First-principles data

Formula & Space group & System & Theory & Cell volume per atom [Å^3/atom] & measured \\
\hline
ScAg$_3$GaBi$_3$ & No. 160 & - & r²SCAN+rVV10 & 25.4 & - \\
SiP2O7 & C2/c & no spin & r2SCAN & 11.5 & SiP2O7 (P21/c): volume 11.01 Å³/atom (diffraction) \\
NiGaO$_3$ & No. 14 & - & r²SCAN+U & 9.2 & - \\
Cs$_3$Ag$_3$Bi$_2$ & No. 166 & - & r2SCAN & 39.0 & - \\
ZrMo2O6 & P42/mnm & - & r2SCAN & 11.9 & - \\
YCuAu$_2$ & No. 59 & - & r²SCAN+rVV10 & 18.4 & - \\
GdCuCr4S8 & F-43m & - & r2SCAN & 19.2 & - \\
Na$_4$RuO$_4$ & No. 87 & - & r2SCAN & 13.6 & - \\
Y2MnNi2 & Cmce & - & r2SCAN & 18.9 & - \\
InSn$_2$Sb & No. 59 & - & r²SCAN+rVV10 & 35.1 & - \\
Nb$_4$Si & No. 155 & spin polarization neglected & r2SCAN & 16.9 & - \\
Hf$_5$Nb$_3$ & No. 71 & - & PBEsol & 20.0 & - \\
magnesium antimonide & No. 137 & - & r²SCANh & 29.3 & Mg3Sb2 (P-3m1): volume 26.18 Å³/atom (diffraction) \\
Ba2GeSiP4 & Pbca & - & r2SCAN & 25.4 & - \\
La$_2$CoTiS$_5$ & No. 62 & - & r²SCAN+rVV10 & 19.9 & - \\
AgSbO2(OH)2 & P21/c & - & r²SCAN+rVV10 & 10.5 & - \\
MgScZrN$_3$ & No. 12 & - & r2SCAN & 11.4 & - \\
AgScSe$_2$ & No. 156 & spin polarization neglected & r²SCAN+rVV10 & 23.5 & - \\
SrMn2Co2Ge3 & P4mm & - & r2SCAN & 17.5 & - \\
Y$_6$CN$_2$ & No. 12 & - & r²SCAN+rVV10 & 21.6 & - \\
NiAlSb & P21/m & - & r²SCAN+rVV10 & 18.3 & - \\
InAlSnO$_4$ & No. 12 & - & r2SCAN & 14.1 & - \\
Zn2MnSnO6 & P-31c & - & r²SCAN+U+rVV10 & 10.6 & - \\
CaNdNi$_6$ & No. 160 & - & r2SCAN & 14.5 & - \\
TaC$_2$O$_6$ & No. 1 & - & r²SCAN+rVV10 & 12.8 & - \\
Hf3WN6 & I212121 & - & r2SCAN & 12.3 & - \\
AuTaSe & C2/m & - & r²SCAN+rVV10 & 19.3 & - \\
MgSnSe & P3m1 & - & r²SCAN+rVV10 & 29.6 & - \\
SrNiAg & No. 11 & - & r2SCAN & 24.6 & - \\
Cr$_2$Mn$_3$H$_5$ & No. 164 & - & r2SCAN & 7.3 & - \\
Bi$_2$Co$_2$Ga$_2$O$_9$ & No. 55 & spin polarization neglected & r²SCAN+U+rVV10 & 12.1 & - \\
Ca$_2$Ga$_2$TaN$_5$ & No. 36 & spin polarization neglected & r2SCAN & 14.1 & - \\